Simulation summary

compound; space group; system; functional; remark; heat of formation [eV atom⁻¹]; experiment
orthorhombic RDP; Fdd2, No. 43; -; PBE+D3(BJ); doubtful: it includes the strain energy of another functional's geometry; -1.91; RbH2PO4 (I-42d): formation enthalpy -1569.7 kJ/mol (298 K)
Sr3Hf2ZrO9; P4/mmm; -; MACE-MPA-0 (machine-learned potential); -; -3.46; -
Zr3NbN4; Pm-3m; -; SevenNet-l3i5 (machine-learned potential); -; -1.52; -
Bi2TaNbO8; Pm, No. 6; -; DFT-PBE; -; -1.91; -
NiAl; Pnma; -; DFT (LDA); -; -0.61; NiAl (Pm-3m): formation enthalpy -117.6 kJ/mol, or -0.60927 eV/atom (298 K)
ZrTi3Si4; Pm, No. 6; -; PET-OMAD-S (machine-learned potential); -; -0.88; -
SrCaZr2O6; P4/mmm, No. 123; -; DFT-r2SCAN; -; -3.53; -
B2 rhodium aluminide; -; -; revPBE; -; -1.07; formation enthalpy -212.7 kJ/mol, or -1.102 eV/atom (powder, direct synthesis calorimetry)
PbZn2I6; R3m, No. 160; -; DFT (LDA); -; -0.95; -
RuPd; P4/mmm, No. 123; -; DFT-r2SCAN; -; 0.29; -
NaV6Cu2O12; P-3, No. 147; -; PBE+U; -; -2.16; -
SiSn; P-3m1, No. 164; -; PET-OMat-S (machine-learned potential); -; 0.25; -
YNi4Ga4Al4; I4/mmm, No. 139; -; DFT-PBE; -; -0.51; -
Ga3AsSb2; I-4m2; -; DFT (LDA); -; -0.16; -
TiNbRu4RhAl3; Amm2, No. 38; -; DFT-PBE; doubtful: it includes the strain energy of another functional's geometry; -0.66; -
Sr2TiSnO6; P4/mmm, No. 123; -; rVV10; -; -2.86; -
LiCSe2; P21/c, No. 14; -; DFT-PBEsol; -; -0.08; -
HfTa3O8; Immm, No. 71; -; DFT-PBE; -; -2.75; -
SrCaZrTiO6; F-43m, No. 216; -; WC; doubtful: it includes the strain energy of another functional's geometry; -3.35; -
Al3B3N5P; P-6m2; -; DFT (LDA); doubtful: it includes the strain energy of another functional's geometry; -0.55; -
Zn4GeSiO8; P3m1; -; DFT-PBE; -; -1.63; -
tin diiodide (SnI2); -; freestanding sheet; rSCAN; doubtful: it includes the strain energy of another functional's geometry; -0.68; -
ScNbGa2; P4/mmm, No. 123; -; DFT-PBE; -; -0.39; -
Pb3S2Te; I4/mmm, No. 139; -; PET-OMat-S (machine-learned potential); -; -0.45; -
Co2InAs; P21, No. 4; -; DFT-PBEsol; -; -0.03; -
Ga2NP; P3m1, No. 156; -; DFT (LDA); doubtful: it includes the strain energy of another functional's geometry; -0.16; -
MgZnO2; R3m, No. 160; -; DFT-PBEsol; -; -2.09; -
MgCd2SeTe2; P3m1, No. 156; -; DFT-PBE; -; -0.66; -
TiMoN2; P-6m2; -; DFT-PBEsol; -; -1.21; -
TaW6; Fmmm, No. 69; -; PET-OMAD-S (machine-learned potential); -; -0.02; -
Ru2CoSn; P42/mmc, No. 131; -; DFT-PBE; doubtful: it includes the strain energy of another functional's geometry; 0.28; -
VMoN2; P4/mmm, No. 123; -; DFT-r2SCAN; doubtful; -0.68; -